{"formula": "Mg₂OsH₆", "sg": "#225", "case": "(111) in-plane biaxial strain of +2%", "xc": "GGA-PBEsol", "minimum optical phonon frequency ω_min at the Γ point (imaginary modes negative) [cm-1]": 157.4}
{"formula": "Sn3GeO8", "sg": "I-42m", "xc": "r²SCAN", "theoretical bandgap [eV]": 1.80}
{"formula": "K₆Si₂O₇", "sg": "#14", "case": "under an applied pressure of 16 GPa", "xc": "GGA-PBE", "mean atomic volume [Å^3/atom]": 14.1, "experiment": "K6Si2O7 (P21/c) at ambient pressure: volume 17.05 Å³/atom (diffraction)"}
{"formula": "CdHg₂Te₃", "sg": "#44", "xc": "Stillinger-Weber (force field)", "mean atomic volume [Å^3/atom]": 33.8}
{"formula": "PbZn₃S₄", "sg": "#160", "xc": "MACE-MPA-0 (machine-learned potential)", "remark": "without LO-TO splitting", "highest Γ-point phonon frequency [cm-1]": 316}
{"formula": "ordered Sn₀.₅Ge₀.₅Se", "sg": "#26", "case": "lattice fixed to that of SnGeS₂", "xc": "SCAN", "remark": "doubtful: the gap is so narrow that the bands may be inverted", "average electron effective mass [m₀]": 0.16}
{"formula": "Y₂NiSiS₆", "sg": "#123", "xc": "GGA-PBEsol", "DOS near E_F (about ±0.2 eV) [states/eV per atom]": 0.364}
{"formula": "MgCd2ZnTe4", "sg": "I-4", "case": "-0.5% biaxial strain in the (001) plane", "xc": "GGA-PBE", "mean atomic volume [Å^3/atom]": 33.9}
{"formula": "ZnSiN2", "sg": "R3m", "xc": "MACE-MPA-0 (machine-learned potential)", "mean atomic volume [Å^3/atom]": 10.9}
{"formula": "YSc₂BN₄", "sg": "#139", "xc": "PET-OMAD-S (machine-learned potential)", "ΔH_f [eV per atom]": -1.10}
{"formula": "Mn", "sg": "Fm-3m", "xc": "SevenNet-l3i5 (machine-learned potential)", "polycrystalline longitudinal sound velocity [km/s]": 7.072, "polycrystalline transverse sound velocity [km/s]": 3.631, "Θ_D (elastic) [K]": 547.9, "experiment": "Mn (complex cubic, I-43m): transverse speed of sound 3332 m/s, or 3.332 km/s (polycrystal); Mn (phase not stated): Debye temperature 410 K (low temperature limit); Mn (α, I-43m): longitudinal speed of sound 5560 m/s (293 K)"}
{"formula": "Sr₂TiSnO₆", "sg": "#123", "case": "lattice fixed to that of Sr₂PbSnO₆", "xc": "r²SCAN", "theoretical bandgap [eV]": 1.92}
{"formula": "Mn₂FeCo", "sg": "#123", "xc": "GGA-PBE", "DOS near E_F (about ±0.2 eV) [states/eV per atom]": 0.985, "degree of spin polarisation around E_F [%]": 80.01, "largest single-site spin moment (m_max) [μ_B]": 2.710}
{"formula": "Cd2SSe", "sg": "Amm2", "xc": "revPBE", "remark": "doubtful: it includes the strain energy of another functional's geometry", "ΔH_f [eV per atom]": -0.42}
{"formula": "InGaAl2O6", "sg": "R3", "case": "-1.5% uniaxial strain along [11-20]", "xc": "HSE06@PBE", "theoretical E_g (direct) [eV]": 4.532}
{"formula": "MnP-type nickel germanide", "case": "(001) in-plane biaxial strain of -1.2%", "xc": "GGA-PBE", "DOS near E_F (about ±0.2 eV) [states/eV per atom]": 0.357, "strain energy [meV per atom]": 2.526, "average in-plane normal stress (+ tensile, − compressive) [GPa]": -2.372}
{"formula": "rhombohedral vanadium sesquioxide", "case": "uniaxial [0001] strain of +2.4%", "xc": "GGA-PBEsol", "average Poisson strain [%]": -0.903}
{"formula": "Be2Cd4Se3Te3", "sg": "P3m1", "xc": "GGA-PBEsol", "mean atomic volume [Å^3/atom]": 27.1}
{"formula": "FeTi₂Te₃Se", "sg": "#8", "xc": "GGA-PBE", "remark": "doubtful: it includes the strain energy of another functional's geometry", "ΔH_f [eV per atom]": -0.56}
{"formula": "hexagonal close-packed palladium", "xc": "GFN1-xTB (tight binding)", "remark": "without LO-TO splitting", "highest Γ-point phonon frequency [cm-1]": 182}
{"formula": "CdSnTe₃", "sg": "#160", "case": "uniaxial [11̄00] strain of +1.5%", "xc": "GGA-PBE", "mean atomic volume [Å^3/atom]": 31.0}
{"formula": "ordered Mg₀.₅Zn₀.₅O", "sg": "#156", "case": "uniaxial [0001] strain of +0.75%", "xc": "PBE+D3", "average electron effective mass [m₀]": 0.27}
{"formula": "MgTiO₃ (magnesium titanate)", "sg": "#99", "case": "under an applied pressure of 15 GPa", "xc": "DFT-LDA", "remark": "doubtful", "direction-averaged hole mass m_h (harmonic mean) [m₀]": 1.378}
{"formula": "MnFePd₆", "sg": "#123", "case": "lattice fixed to that of MnFeNi₆", "xc": "DFT-LDA", "magnetic moment [Bohr magnetons per atom]": 0.96}
{"formula": "AlB₅N₆", "sg": "#155", "case": "uniaxial [112̄0] strain of +0.8%", "xc": "GFN1-xTB (tight binding)", "theoretical E_g (direct) [eV]": 2.213}
{"formula": "SnScSbTe₄", "case": "2D sheet", "xc": "GGA-PBE", "average nearest-neighbor distance [Å]": 3.011, "z_max − z_min of the atomic positions [Å]": 10.86, "cell length a [Å]": 4.311, "avg. NN distance at the Sc site (6 neighbors) [Å]": 2.984}
{"formula": "AgHgAsS₃", "sg": "#9", "xc": "PBE0@PBE", "theoretical E_g (direct) [eV]": 2.946, "experiment": "optical gap 1.9 eV (at an unstated temperature)"}
{"formula": "SiO₂ (silica)", "sg": "#181", "case": "(0001) in-plane biaxial strain of -2.4%", "xc": "BKS (force field)", "mean atomic volume [Å^3/atom]": 13.6, "experiment": "unstrained SiO2 (P6222): volume 13.23 Å³/atom (diffraction)"}
{"formula": "ordered Mo₀.₅W₀.₅STe", "sg": "#187", "case": "(0001) in-plane biaxial strain of -1.5%", "xc": "MACE-MPA-0+D3(BJ) (machine-learned potential)", "mean atomic volume [Å^3/atom]": 20.3}
{"formula": "YInAlN₃", "sg": "#12", "xc": "PET-OMat-S+D3(BJ) (machine-learned potential)", "ΔH_f [eV per atom]": -0.94}
{"formula": "TaMoN", "sg": "#119", "xc": "GGA-PBE", "remark": "doubtful: it includes the strain energy of another functional's geometry", "ΔH_f [eV per atom]": -0.62}
{"formula": "CdSnO2", "sg": "P4mm", "xc": "DFT-LDA", "mean atomic volume [Å^3/atom]": 16.0}